With GGA-PBEsol, we obtain for the Sr<sub>Ca</sub> defect (14-fold site) in Ca<sub>5</sub>MgGa<sub>2</sub> [Fmmm, orthorhombic] (1 in 20) an energy of substitution of 0.22 eV. Experiment gives Na (Im-3m) a work function of 2.75 eV. With GGA-PBEsol, we obtain for the (1 1 1) body-centered cubic Na surface (14.5 Å film) (remark: doubtful: the k-mesh, or the interpolation on it, may be too coarse) a work function Φ of 2.67 eV.